Calculated properties

Al4Se3S2 [C2/m] / DFT-r2SCAN / atomic volume 20 Å^3/atom
C2Sn5Pb [Pmm2, no. 25] / DFT-PBEsol / atomic volume 25 Å^3/atom
Y6CoBiSb [P-6] / DFT-PBEsol / atomic volume 26 Å^3/atom
YNi4InAl2 [C2/m, no. 12] / PET-OMat-S (machine-learned potential) / atomic volume 16 Å^3/atom
Ti5NbTa2C6 [Amm2] / DFT-r2SCAN / atomic volume 12 Å^3/atom
ordered In0.5Al0.5P [I-42d, no. 122] / N12 / atomic volume 22 Å^3/atom
NbNi3 [P63/mmc, no. 194] / DFT-HSE06 / atomic volume 12 Å^3/atom; vs experimental value: NbNi3 (Pmmn): volume = 12.44 Å³/atom (diffraction)
YCr2CoC [P4/mmm, no. 123] / PET-OMat-S (machine-learned potential) / atomic volume 13 Å^3/atom
RuRh3Al8 [Immm, no. 71] / BEEF-vdW / atomic volume 14 Å^3/atom
K2AgAuS2 [C2/m, no. 12] / DFT-PBEsol / atomic volume 26 Å^3/atom
TaRuCu2 [I4/mmm, no. 139] / DFT-PBEsol / atomic volume 13 Å^3/atom
Ba5SrSO5 [Cm, no. 8] / DFT-HSE06 / atomic volume 22 Å^3/atom
SrLaO4 [C2/m, no. 12] / DFT-r2SCAN / atomic volume 16 Å^3/atom
WAl2 [Fmmm, no. 69] / DFT-r2SCAN / atomic volume 15 Å^3/atom
FeCo3Ni2 [C2/m, no. 12] / MEAM (force field) / atomic volume 11 Å^3/atom
ordered Pt2Al1.5In1.5 [Cm, no. 8] / DFT-PBEsol / atomic volume 18 Å^3/atom
Sc8P2TeSeS4 [C2/m, no. 12] / DFT-r2SCAN / atomic volume 19 Å^3/atom
V2MoCr [Fm-3m, no. 225] / DFT-r2SCAN / atomic volume 13 Å^3/atom
KTiPSe5 [C2/m] / DFT-r2SCAN / atomic volume 29 Å^3/atom
Ba5Ag [P4/mmm, no. 123] / DFT-r2SCAN / atomic volume 55 Å^3/atom
Na2Pb2S3 [C2/m] / DFT (LDA) / atomic volume 27 Å^3/atom
PdNi2InSb [P3m1] / r2SCAN+rVV10 / atomic volume 16 Å^3/atom
La6NiSn2 [Fm-3m, no. 225] / PET-OMat-S (machine-learned potential) / atomic volume 31 Å^3/atom
BeZn3TeS3 [R3m, no. 160] / PET-MAD-S 1.6 (machine-learned potential) / atomic volume 20 Å^3/atom
VAlO3 [P21/m, no. 11] / PET-OMat-S (machine-learned potential) (remark: not the ground state) / atomic volume 11 Å^3/atom
MgTaZnSn [P-1, no. 2] / DFT-r2SCAN / atomic volume 18 Å^3/atom
ZnInAsSe [R3m, no. 160] / SOGGA / atomic volume 25 Å^3/atom
Cs2CdGeS4 [I-4] / MACE-MPA-0 (machine-learned potential) / atomic volume 32 Å^3/atom
Ba3BiAsS8 [P3m1, no. 156] / PBEsol+D3(BJ) / atomic volume 26 Å^3/atom
LiMgSc8Ag2Zn4 [P2/m] / DFT-r2SCAN / atomic volume 20 Å^3/atom
Rb2Li2SiO4 [P-1, no. 2] / SevenNet-0+D3(BJ) (machine-learned potential) / atomic volume 14 Å^3/atom
CsK2NaAu2As2 [Pm, no. 6] / DFT-HSE06 / atomic volume 31 Å^3/atom